{"compound": "Al3BP3Sb", "space_group": "Amm2, orthorhombic", "method": "DFT-HSE06", "theoretical energy gap [eV]": 1.36}
{"compound": "MgGa2TiO6", "space_group": "R3, rhombohedral", "system": "on the lattice of MgAl2TiO6", "method": "BEEF-vdW", "theoretical energy gap [eV]": 3.42}
{"compound": "Ti2CoAl3", "space_group": "R-3m", "method": "optB88-vdW", "theoretical energy gap [eV]": 0.00}
{"compound": "Ru2O2IBr3", "space_group": "P1", "system": "on the lattice of Nb2O2IBr3", "method": "DFT-HSE06", "theoretical energy gap [eV]": 0.00}
{"compound": "wurtzite InP", "measured": "InP (P63mc): band gap 1.42 eV (nanostructure, 300 K, photoluminescence)", "method": "DFT-r2SCAN", "theoretical energy gap [eV]": 1.11}
{"compound": "Ti4Nb7Mo", "space_group": "I4/mmm, tetragonal", "method": "DFT-r2SCAN", "theoretical energy gap [eV]": 0.00}
{"compound": "ZrCo5", "space_group": "F-43m, cubic", "method": "MS1", "theoretical energy gap [eV]": 0.00}
{"compound": "SrSbAs", "space_group": "Cmcm, orthorhombic", "method": "DFT-HSE06", "theoretical energy gap [eV]": 0.00}
{"compound": "TiAs", "space_group": "P-6m2", "system": "-2% biaxial strain in the (0001) plane", "measured": "unstrained TiAs (P63/mmc): band gap 0 eV (metallic, no gap)", "method": "HSE12s", "theoretical energy gap [eV]": 0.00}
{"compound": "K6OTe2", "space_group": "Fm-3m", "method": "DD-r2SCANH", "theoretical energy gap [eV]": 3.09}
{"compound": "Au5Zn", "space_group": "P2/m, monoclinic", "method": "DFT (LDA)", "theoretical energy gap [eV]": 0.00}
{"compound": "FrCsAgGaCl6", "space_group": "F-43m", "method": "PBEsol+SOC", "theoretical energy gap [eV]": 0.72}